Calculated properties

PBEsol predicts that In2LiSbTe2 in #119 (under biaxial strain of +1.5% in the (110) plane) (remark: without LO-TO splitting) has a highest-frequency Γ mode without LO–TO splitting of 321 cm⁻¹.

PET-MAD-S 1.6 (machine-learned potential) gives ZrTaSi in I4/mmm (remark: without LO-TO splitting) a highest-frequency Γ mode without LO–TO splitting of 329 cm⁻¹.

r²SCAN predicts that BiRbSeTe in #160 (remark: without LO-TO splitting) has a highest-frequency Γ mode without LO–TO splitting of 143 cm⁻¹.

Experiment gives O3SnTi (R-3) a highest zone-centre phonon of 706 cm⁻¹ (powder, 300 K, Raman). rVV10 predicts that O3SnTi in #11 (remark: without LO-TO splitting) has a highest-frequency Γ mode without LO–TO splitting of 751 cm⁻¹.

PET-MAD-S 1.6 (machine-learned potential) gives AlGa2In3Sb6 in #156 (remark: without LO-TO splitting) a highest-frequency Γ mode without LO–TO splitting of 313 cm⁻¹.

PBEsol predicts that Ir5Pt3 in #123 (at 7.5 GPa) (remark: without LO-TO splitting) has a highest-frequency Γ mode without LO–TO splitting of 211 cm⁻¹.

In experiments on C4CuK3N4 (R3c), the highest zone-centre phonon is 2094 cm⁻¹ (polarized infrared spectroscopy). r²SCAN predicts that C4CuK3N4 in #161 (remark: without LO-TO splitting) has a highest-frequency Γ mode without LO–TO splitting of 2145 cm⁻¹.

HSE06 predicts that AsGa2In3P4 in #44 (under biaxial strain of -1.5% in the (001) plane) (remark: without LO-TO splitting) has a highest-frequency Γ mode without LO–TO splitting of 365 cm⁻¹.

LDA predicts that cubic perovskite BaO3Si (remark: without LO-TO splitting) has a highest-frequency Γ mode without LO–TO splitting of 529 cm⁻¹.

PBEsol gives GaKTe2 in #122 (remark: without LO-TO splitting) a highest-frequency Γ mode without LO–TO splitting of 213 cm⁻¹.

SevenNet-0 (machine-learned potential) predicts that CN2NbV2 in #38 (remark: without LO-TO splitting) has a highest-frequency Γ mode without LO–TO splitting of 575 cm⁻¹.

PBEsol gives Ba2F2HgTe2 in #115 (remark: without LO-TO splitting) a highest-frequency Γ mode without LO–TO splitting of 241 cm⁻¹.

Measurements on NOTa (P21/c) find a highest zone-centre phonon of 835 cm⁻¹ (powder, Raman at ambient conditions). r²SCAN predicts that β-NOTa in #14 (remark: without LO-TO splitting) has a highest-frequency Γ mode without LO–TO splitting of 845 cm⁻¹.

PBEsol gives As4Te3 in #166 (remark: without LO-TO splitting) a highest-frequency Γ mode without LO–TO splitting of 217 cm⁻¹.

r²SCAN predicts that Cd2ThS4 in Cmmm (remark: without LO-TO splitting) has a highest-frequency Γ mode without LO–TO splitting of 292 cm⁻¹.

r²SCAN predicts that B2 CoGa in #221 (remark: without LO-TO splitting) has a highest-frequency Γ mode without LO–TO splitting of 245 cm⁻¹.